First-principles data

We ran DFT (PBEsol) on ordered Cd$_{0.5}$Zn$_{0.5}$O [P3m1, trigonal] ((0001) biaxial strain, ε = -0.5%) and found that its cell volume per atom is 13.9 Å3/atom. We ran PET-OMAD-S (machine-learned potential) on a sheet of Bi3SbSe6 and found that its formation energy from the elements is -0.34 eV per atom. We ran DFT (PBE) on La$_{2}$Na$_{2}$O$_{3}$Se [Imm2, orthorhombic] and found that its theoretical energy band gap is 2.40 eV. We ran rev-vdW-DF2 on LiFeS2 [P-3m1] and found that its magnetic moment is 0.25 μ_B/atom. We ran HSE06@PBE on pyrite-type SnO2 [Pa-3] (at 2 GPa) and found that its theoretical min. direct gap is 2.318 eV. Experiment gives SnO2 (P42/mnm) at ambient pressure a band gap of 3.59 eV. When an ultrathin sheet of germanium telluride (biaxial in-plane strain ε = +1%) is calculated with DFT (PBEsol), the average nearest-neighbour interatomic distance is 2.694 Å, the out-of-plane distance between the outermost atoms is 3.008 Å, the shortest Te–neighbor distance in the first coordination shell is 2.694 Å and the largest Te–ligand distance in the first coordination shell is 3.156 Å. We ran DFT (PBE) on V4InC3 [P63/mmc] and found that its N(E) within ~0.4 eV of E$_{F}$ is 0.469 states/eV per atom. We ran r2SCAN+rVV10 on C$_{3}$Ge$_{3}$Si$_{4}$Sn$_{2}$ [P3m1, trigonal] and found that its N(E) within ~0.4 eV of E$_{F}$ is 0.178 states/eV per atom.